Calculated properties

We ran PBE on LaTe (space group #225) (keeping the LaSe lattice) and found that its bulk modulus is 116 GPa. In experiments on unstrained LaTe (Fm-3m), the bulk modulus is 60.6 GPa.
We ran SevenNet-l3i5 (machine-learned potential) on TaNb₂CP₂ (space group #8) and found that its volume is 14.7 Å³ per atom.
We ran PBE on WO₃ (space group #129) ((110)-plane biaxial strain: -2%) (remark: doubtful) and found that its shortest distance from W to its first shell of neighbours is 1.754 Å.
We ran PET-OMat-S (machine-learned potential) on ZrNbSi₄ (space group #22) (remark: without LO-TO splitting) and found that its top optical phonon is 392 cm⁻¹.
When TiCrC (space group #160) (keeping the TiMoC lattice) is calculated with PBE, the density of states within about 0.2 eV of the Fermi level is 0.955 states/eV per atom, the mean Fermi velocity is 2.128 10⁵ m/s, the spin polarisation near the Fermi level is -0.24 %, the largest spin moment on one atom is 1.334 μB, the Drude plasma energy (mean over directions) is 3.287 eV and the Drude plasma energy (in the basal plane) is 3.404 eV.
When rock-salt TaC (space group #225) (+3% strain along [001], no Poisson relaxation) is calculated with revPBE, the density of states within about 0.2 eV of the Fermi level is 0.335 states/eV per atom, the mean Fermi velocity is 9.082 10⁵ m/s and the uniaxial stress, positive in tension is 18.20 GPa.
We ran LDA on Sn₂CGe (space group #115) (remark: without LO-TO splitting) and found that its top optical phonon is 491 cm⁻¹.
We ran r²SCAN+D3(BJ)-ATM on W₃S₅Se (space group #8) and found that its volume is 18.7 Å³ per atom.